crystal; space group; theory; remark; result; experiment
LiCrGe2O6; P21/c; PBE; -; energy of formation -1.79 eV per atom; -
orthorhombic Be2BO4H; #61; revPBE+D3; of the electrons alone, at long wavelengths; "refractive index 1.63; birefringence 0.0859"; refractive index 1.59 (hambergite, at 589 nm, mean refractive index), size of the birefringence 0.072 (hambergite, single crystal, at 589 nm, natural mineral)
orthorhombic dirhenium heptoxide (Re2O7); #19; revPBE+D3; D3 may have made this false; volume 15.0 Å³ per atom; volume 14.38 Å³/atom (diffraction)
L12 Pd3Lu; -; RPBE; -; lattice constant a 4.131 Å; a = 4.029 Å (diffraction)